Calculations on a Hg_Ga center in chalcopyrite silver gallium ditelluride (1-in-8 replacement) with HSE06 hybrid DFT yield a substitution energy of 1.4 eV. With MGGAC, we obtain for the (100) facet of ScRh2Si2 (space group No. 139) (film thickness 7.9 Å) a computed band gap of 0.0 eV. Calculations on ordered AlTeCl0.5I0.5 (space group No. 1) with r2SCAN+D3(BJ) yield a volume of 35 Å³ per atom. With GAM, we obtain for NbV2Mo (space group No. 123) a density of states within about 0.4 eV of the Fermi level of 1.334 states/eV per atom. Experimentally, undoped Sc2O3 (Ia-3) has a band gap of 6.0 eV (approximate). Calculations on a P_O center (site 3 of 5) in B-type scandium(III) oxide (1-in-27 replacement) with HSE06 hybrid DFT yield a computed widest gap near the Fermi level of 1.435 eV, a computed gap between filled and empty levels of 1.388 eV, a net spin moment of the cell of 1 μB and a largest spin moment on one atom of 0.426 μB. Calculations on the (10-10) facet of Hf3IrAl3Si2 (space group No. 189) (film thickness 5.7 Å) with HSE06 hybrid DFT yield a density of states within about 0.2 eV of the Fermi level of 0.304 states/eV per atom. With r2SCAN meta-GGA, we obtain for the (001) facet of RuInO4 (space group No. 13) (film thickness 10.4 Å) (remark: not the ground state) an ionization potential of 5.9 eV. With HSE06 hybrid DFT, we obtain for Ru4Sb3AsS4 (space group No. 1) an energy of mixing from RuAsS and RuSbS in the P21 structure of 10.63 meV/atom. With r2SCAN meta-GGA, we obtain for an Ag_In center in thortveitite-type indium pyrosilicate (1-in-6 replacement) a net spin moment of the cell of 2 μB and a largest spin moment on one atom of 0.804 μB. With r2SCAN meta-GGA, we obtain for RuAl5 (space group No. 140) a density of states within about 0.4 eV of the Fermi level of 0.419 states/eV per atom. Calculations on AuGaSe2 (space group No. 84) with DFT (PBEsol) yield a mean electron effective mass of 0.66 electron masses. With OFR2, we obtain for a neutral Mo_Te center (site 2 of 4) in TaMo3S4Te4 (space group No. 6) (24 atoms per supercell) a density of states within about 0.4 eV of the Fermi level of 0.182 states/eV per atom. With DFT (PBEsol), we obtain for a film with its surfaces parallel to the (110) planes of TiNbO4 (thickness ≈ 7 Å, indexed as {100} in the underlying tetragonal cell) a lattice constant a of 5.956 Å, a lattice constant b of 9.435 Å, a mean distance to the nearest neighbour of 1.894 Å and a height between the outermost atoms of 6.677 Å. With r2SCAN meta-GGA, we obtain for the (110) facet of CaZrIr2 (space group No. 123) (film thickness 6.8 Å) a surface energy of 1.7 J/m². With r2SCAN meta-GGA, we obtain for the (100) facet of Ba3Sr2Ca (space group No. 65) (film thickness 6.6 Å) a computed band gap of 0.0 eV. With DFT-LDA, we obtain for the (100) facet of LaCo2Ga5 (space group No. 71) (film thickness 7.9 Å) a density of states within about 0.2 eV of the Fermi level of 0.773 states/eV per atom. As measured, LuVO4 (I41/amd) has an optical gap of 3.76 eV (at an unstated temperature, by optical absorption, on a single crystal). With HSE06 hybrid DFT, we obtain for a Rh_Lu center in lutetium vanadate (LuVO4) (space group No. 15) (1-in-4 replacement) a computed widest gap near the Fermi level of 1.972 eV, a computed gap between filled and empty levels of 1.972 eV, a net spin moment of the cell of 4 μB and a largest spin moment on one atom of 2.815 μB. With HSE06 hybrid DFT, we obtain for Li4NpO5 (space group No. 87) a computed gap between filled and empty levels of 3.925 eV and a largest spin moment on one atom of 1.228 μB. With HSE12s, we obtain for ordered MnP0.25As0.75 (space group No. 6) a computed band gap of 0.0 eV. With WC, we obtain for the (101) facet of Ti4CoPd (space group No. 123) (film thickness 11.4 Å) a work function of 2.8 eV. Calculations on Ca2RuIrO6 (space group No. 12) with MACE-MPA-0 (machine-learned potential) yield a bulk modulus of 151 GPa. With DFT (PBEsol), we obtain for MgYAu2 (space group P63/mmc) a volume of 21 Å³ per atom. With HSE06 hybrid DFT, we obtain for P substituting for Sn (site 2 of 4) in Sn2GeSi2 (space group P1) (1 in 12) a computed widest gap near the Fermi level of 0.473 eV and a computed gap between filled and empty levels of 0.000 eV. With DFT (PBEsol), we obtain for a neutral V_Sc center in Sc2CrSbO8 (space group No. 65) (24 atoms per supercell) a computed widest gap near the Fermi level of 0.517 eV and a computed gap between filled and empty levels of 0.000 eV. Calculations on a Cd_In center in SrScPt2In (space group No. 119) (1-in-5 replacement) with r2SCAN meta-GGA yield a substitution energy of 0.5 eV. With r2SCAN meta-GGA, we obtain for SrAgTaS4 (space group No. 11) a computed band gap of 2.3 eV. Calculations on Fe5NiAl6 (space group No. 65) with PET-OMat-S (machine-learned potential) (remark: without LO-TO splitting) yield a highest zone-center phonon frequency of 379 cm⁻¹. Calculations on the (10-10) facet of Ba2YS3 (space group No. 164) (film thickness 14.4 Å) with HSE06 hybrid DFT yield a computed band gap of 0.0 eV. With BLYP, we obtain for HfTa2Sn (space group No. 11) a density of states within about 0.4 eV of the Fermi level of 0.770 states/eV per atom. Calculations on a Cu_Ni center (12-fold site) in LaZrNi8B2 (space group No. 191) (1-in-24 replacement) with r2SCAN meta-GGA yield a density of states within about 0.4 eV of the Fermi level of 0.585 states/eV per atom. With DFT-LDA, we obtain for a neutral Al vacancy in Al2B5N7 (space group Cm) (70-atom cell, from the pure elements) (remark: doubtful: it includes the strain energy of another functional's geometry) a formation energy of 8.1 eV. With vdW-DF-cx, we obtain for the (11-20) facet of Pt2Al3 (space group No. 164) (film thickness 6.3 Å) a work function of 4.6 eV.